DFT results

Within HISS, Al4NPAs2 [Amm2] is found to have a theoretical bandgap energy of 0.40 eV.
Within DFT-PBEsol, Mg3HgS4 [P-43m] (at 2 GPa) is found to have a lowest optical-branch frequency at the BZ center (negative for an imaginary mode) of 49.09 cm⁻¹, an orientation-averaged phonon thermal conductivity at 300 K of 4.167 W m-1 K-1 and an isotopically pure lattice thermal conductivity κ_pure at 300 K, averaged over x, y and z of 4.226 W m-1 K-1.
AlGaP2 [R-3m] (biaxially strained by +3% in the (0001) plane, cell otherwise fixed) was studied in GFN1-xTB (tight binding), where its lowest optical-branch frequency at the BZ center (negative for an imaginary mode) equals 53.27 cm⁻¹.
Within DFT-r2SCAN, ZnLi2AsS4 [I-42m] is found to have a mean atomic volume of 20.5 Å³/atom.
Within SCAN+rVV10, Al2CO [R-3m] is found to have a mean atomic volume of 9.8 Å³/atom.
CsAcSe2 [P63/mmc] (+1.6% biaxial strain in the (11-20) plane, other dimensions held) was studied in MACE-MPA-0 (machine-learned potential), where its strain energy E_s equals 3.721 meV per atom and its mean in-plane normal stress in the tension-positive convention equals 0.917 GPa.
Within DFT-PBEsol, In [I4/mmm] is found to have a density of 7.469 g/cm³, an a-axis length of 3.238 Å, a c of 4.870 Å and an In-site bond distance averaged over the first neighbor shell of 3.302 Å. When In (I4/mmm) is measured, the density is 7.29 g/cm³ (tetragonal, calculated from X-ray cell) and a = 4.598 Å (tetragonal, 298 K, face-centred cell).
Within AM05, Al2GaBN4 [I-4] (-2% (001) biaxial strain) is found to have a strain energy E_s of 8.677 meV per atom and a mean in-plane normal stress in the tension-positive convention of -7.356 GPa.
Th2N2Se [P-3m1] (under uniaxial strain of +1% in the [1-100] direction) was studied in DFT-HSE06, where its theoretical minimum direct band gap equals 2.455 eV.
Within vdW-DF-C09, Au2ScSi2 [I4/mmm] is found to have a mean atomic volume of 17.6 Å³/atom.
Within BLYP+U, VAlO4 [F-43m] (+2% (001) biaxial strain) is found to have a mean atomic volume of 22.0 Å³/atom.
hexagonal Sb2Te [P-3m1] (-0.75% biaxial strain in the (10-10) plane) was studied in r²SCAN+D3(BJ) (remark: without LO-TO splitting), where its highest phonon wavenumber at q = 0 (without LO–TO splitting) equals 176 cm⁻¹. When Sb2Te (P-3m1) is measured, the highest zone-centre phonon is 162 cm⁻¹ (film, Raman at room temperature).
Within DFT-PBEsol, GeAs [I4mm] is found to have an electrical resistivity at 300 K of 8.7 μΩ·cm.
PdTa [P4/nmm] (-3% (001) biaxial strain) was studied in DFT-r2SCAN, where its relative change in the (001) interplanar spacing equals 4.348 %.
Within r²SCAN+D3(BJ)-ATM, CaMg2CdO4 [Cmmm] (+3% biaxial strain in the (001) plane) is found to have a strain energy E_s of 18.14 meV per atom and a mean in-plane normal stress in the tension-positive convention of 8.081 GPa.
GaIn4AsSb4 [Imm2] (at a pressure of 3 GPa) was studied in DFT (LDA), where its theoretical bandgap energy equals 0.00 eV.